DFT results

At the BEEF-vdW level, PbTiGe2O7 (C2) (in the unit cell of CaTiGe2O7) (remark: doubtful) shows an electron effective mass of 3.67 m0.

At the r²SCAN level, HfCrAu6 (P4/mmm) (remark: not the ground state) shows an average DOS within approximately ±0.2 eV of the Fermi level of 0.547 states/eV per atom, a spin polarization near E_F of 0.97 % and a maximum site-projected spin moment of 4.066 Bohr magnetons.

According to rVV10, C6H6BrN (P2_1/m) has a ΔH_f of -0.11 eV atom⁻¹.

At the HISS level, In4BiSe3 (I4/mmm) (in the unit cell of In4BiTe3) shows an average DOS within approximately ±0.2 eV of the Fermi level of 0.350 states/eV per atom.

According to LDA, InZrN2 (Imma) (remark: doubtful: it includes the strain energy of another functional's geometry) has a ΔH_f of -1.10 eV atom⁻¹.

According to M08-SO, Cd2Zn3S4Te (R3m) (in the unit cell of Mg2Zn3S4Te) has a calculated band gap of 2.18 eV.

According to r²SCAN, HfZrPd12In2 (I4/mmm) has a ΔH_f of -0.72 eV atom⁻¹.

According to r²SCAN, Ag4PtCu3 (C2/m) has an average DOS within approximately ±0.2 eV of the Fermi level of 0.248 states/eV per atom.

At the PBEsol level, Al5BP6 (C2/m) shows a ρ_calc of 2.951 g/cm³, an avg. NN distance r_NN of 2.318 Å, a cell parameter a of 18.27 Å, a lattice parameter b of 3.507 Å, a lattice parameter c of 6.173 Å and a lattice angle β of the conventional cell of 109.4 °.

According to MVS, chalcopyrite CuBSe2 (I-42d) has a strong optical absorption onset E_onset at 10 μm⁻¹ of 3.083 eV, a reflectance R at λ = 589 nm of 25.81 %, a RI at 589 nm of 3.066, an extinction coefficient at 589 nm of 0.000, a RI at 193 nm of 2.721 and an extinction coefficient at 193 nm of 1.387.

According to GFN1-xTB (tight binding), CoSi2 (C2/m) has a volume per atom of 13.9 Å^3/atom. In experiments on CoSi2 (Fm-3m), the volume is 12.87 Å³/atom (diffraction).

At the HSE06 level, Nb4W5 (I4/mmm) (ε_[110] = +1.2%, uniaxial) shows an average DOS within approximately ±0.2 eV of the Fermi level of 0.505 states/eV per atom, a strain-induced change in total energy of 1.112 meV/atom and a stress along the uniaxial loading direction (positive for tension) of 1.905 GPa.